{"compound": "Co2PtNi3Al6", "system": "(100)-cut slab, t_film ≈ 12 Å, surface ∥ parent {102}_tet, Ir replacing the outermost Co", "method": "HSE06 hybrid DFT", "remark": "doubtful", "work function [eV]": 4.91}
{"compound": "Y2Co3Rh", "space_group": "R-3m", "method": "MACE-MPA-0 (machine-learned potential)", "remark": "not the ground state", "shear modulus (Hill average) [GPa]": 35.10, "Young's modulus (Hill average) [GPa]": 95.26, "elastic constant C11 [GPa]": 162.1, "elastic constant C12 [GPa]": 94.43, "elastic constant C13 [GPa]": 83.17, "elastic constant C33 [GPa]": 155.8}
{"compound": "CoAl2", "space_group": "P4/mmm", "system": "Si substituting for Al, 1 in 16", "method": "r2SCAN meta-GGA", "substitution energy [eV]": 0.25}
{"compound": "YGe", "space_group": "C2/c", "system": "neutral interstitial C atom (C_i), Ge-rich environment, 32 atoms per supercell", "method": "SCAN+rVV10", "remark": "doubtful: it includes the strain energy of another functional's geometry", "defect formation energy [eV]": 1.72}
{"compound": "inverse spinel NiGa2O4", "space_group": "Imma", "method": "HISS", "remark": "not the ground state", "computed widest gap near the Fermi level [eV]": 4.347, "computed gap between filled and empty levels [eV]": 4.347, "largest spin moment on one atom [μB]": 1.752, "observed": "NiGa2O4 (alloy, Fd-3m): band gap = 3.8 eV (film, spectroscopic ellipsometry)"}
{"compound": "Sn4S5Te3", "space_group": "P3m1", "method": "r²SCAN+D3(BJ)+SOC", "density of states within about 0.4 eV of the Fermi level [states/eV per atom]": 0.253}
{"compound": "Mg2Zn2Se3Te(010) surface", "space_group": "Cm", "system": "4.2 Å thick layer", "method": "r2SCAN meta-GGA", "ionization energy [eV]": 6.21}
{"compound": "InGeTe3(010) surface", "space_group": "P21/m", "system": "8.5 Å thick layer", "method": "vdW-DF3-opt1", "remark": "doubtful: it includes the strain energy of another functional's geometry", "surface energy [J/m2]": 0.40}
{"compound": "Ba2ThCu2S5(010) surface", "space_group": "C2/m", "system": "8.1 Å thick layer", "method": "HSE06 hybrid DFT", "mean distance to the nearest neighbour [Å]": 2.497, "distance between the film's outermost nuclei [Å]": 7.039, "shortest distance between two atoms [Å]": 2.225}
{"compound": "Cu3AsSe4", "space_group": "I-42m", "system": "P substituting for Se, 1 in 16", "method": "HSE12s", "density of states within about 0.4 eV of the Fermi level [states/eV per atom]": 0.189}
{"compound": "YAuSi(10-10) surface", "space_group": "P-62m", "system": "18.0 Å thick layer", "method": "r2SCAN meta-GGA", "density of states within about 0.2 eV of the Fermi level [states/eV per atom]": 0.233}
{"compound": "ThZn4", "space_group": "I4/mmm", "system": "substitutional Mg on the Zn site (MgZn) (4-fold site), 1/20 substitution", "method": "r2SCAN meta-GGA", "density of states within about 0.4 eV of the Fermi level [states/eV per atom]": 0.514}
{"compound": "AgC4N3", "space_group": "Ima2", "method": "DD-RSH-CAM", "computed widest gap near the Fermi level [eV]": 6.258, "computed gap between filled and empty levels [eV]": 6.258}
{"compound": "Cd7HgSe7Te", "space_group": "Cm", "system": "neutral Se vacancy (VSe) (site 7 of 7), 32 atoms per supercell, pure elements as reference", "method": "r²SCAN+SOC", "remark": "doubtful: it includes the strain energy of another functional's geometry", "defect formation energy [eV]": 3.13}
{"compound": "LiGaSeS", "space_group": "I212121", "method": "r2SCAN meta-GGA", "volume [Å³/atom]": 21.5}
{"compound": "AuAg2In", "space_group": "I-4m2", "system": "(100) surface, 4.2 Å film", "method": "r²SCAN+rVV10+SOC", "remark": "doubtful: it includes the strain energy of another functional's geometry", "surface energy [J/m2]": 1.09}
{"compound": "CdGe2O5", "space_group": "P-1", "system": "(010) surface, 9.9 Å film", "method": "r²SCAN+D3(BJ)-ATM", "computed band gap [eV]": 2.05}
{"compound": "FrLiZnPo2(100) surface", "space_group": "I-4m2", "system": "9.1 Å thick layer", "method": "DFT (PBEsol)", "electron affinity [eV]": 3.30}
{"compound": "La2PoH4", "space_group": "R-3m", "system": "neutral interstitial Cu atom (Cu_i), 49-site supercell", "method": "HSE06 hybrid DFT", "computed widest gap near the Fermi level [eV]": 1.781, "computed gap between filled and empty levels [eV]": 0.000}
{"compound": "SrNi2Ga2", "space_group": "Fddd", "method": "HSE06 hybrid DFT", "computed band gap [eV]": 0.00}
{"compound": "V2WB6(10-10) surface", "space_group": "P6/mmm", "system": "9.0 Å thick layer", "method": "TM", "work function [eV]": 5.28}
{"compound": "Ti4GaC2Se", "space_group": "P-6m2", "method": "mBEEF", "density of states within about 0.4 eV of the Fermi level [states/eV per atom]": 0.324}
{"compound": "MgLaCu", "space_group": "P-62m", "method": "DFT (PBEsol)", "volume [Å³/atom]": 22.8}
{"compound": "TaAs(10-10) surface", "space_group": "P63/mmc", "system": "17.3 Å thick layer", "method": "DFT (PBEsol)", "work function [eV]": 4.46}
{"compound": "ScPd6Sb", "space_group": "P4/mmm", "system": "neutral Sb-on-Sc antisite (SbSc), 32 atoms per supercell, pure elements as reference", "method": "r²SCAN+D3(BJ)-ATM", "defect formation energy [eV]": 1.92}
{"compound": "α-CdP2", "system": "substitutional Mg on the Cd site (MgCd), 1/8 substitution", "method": "DFT (PBEsol)", "substitution energy [eV]": -0.73}
{"compound": "K2IrBr6", "space_group": "C2/m", "method": "TM", "density of states within about 0.2 eV of the Fermi level [states/eV per atom]": 0.664, "spin polarisation near the Fermi level [%]": -68.59, "largest spin moment on one atom [μB]": 0.580}
{"compound": "In2STe2", "space_group": "Fdd2", "system": "neutral Te vacancy (VTe), 30-site supercell", "method": "HSE06 hybrid DFT", "computed widest gap near the Fermi level [eV]": 1.460, "computed gap between filled and empty levels [eV]": 1.460}
{"compound": "AgBiW2O8", "space_group": "C2/m", "system": "neutral interstitial H atom (H_i), 24-site supercell", "method": "r²SCAN+D3(BJ)", "remark": "doubtful: the result may have an error that comes from the set-up or the analysis", "largest spin moment on one atom [μB]": 0.392}
{"compound": "SrPtO3(10-11) surface", "space_group": "R-3", "system": "9.2 Å thick layer", "method": "r²SCAN+rVV10", "electron affinity [eV]": 4.76}
{"compound": "Mg4NiCu2(0001) surface", "space_group": "R-3m", "system": "7.0 Å thick layer", "method": "r2SCAN meta-GGA", "work function [eV]": 3.32}
{"compound": "In13Bi3", "space_group": "Amm2", "system": "neutral Bi vacancy (next to 2 Bi and 10 In), 32-atom cell, Bi-rich", "method": "HSE06 hybrid DFT", "remark": "doubtful: it includes the strain energy of another functional's geometry", "defect formation energy [eV]": -0.10}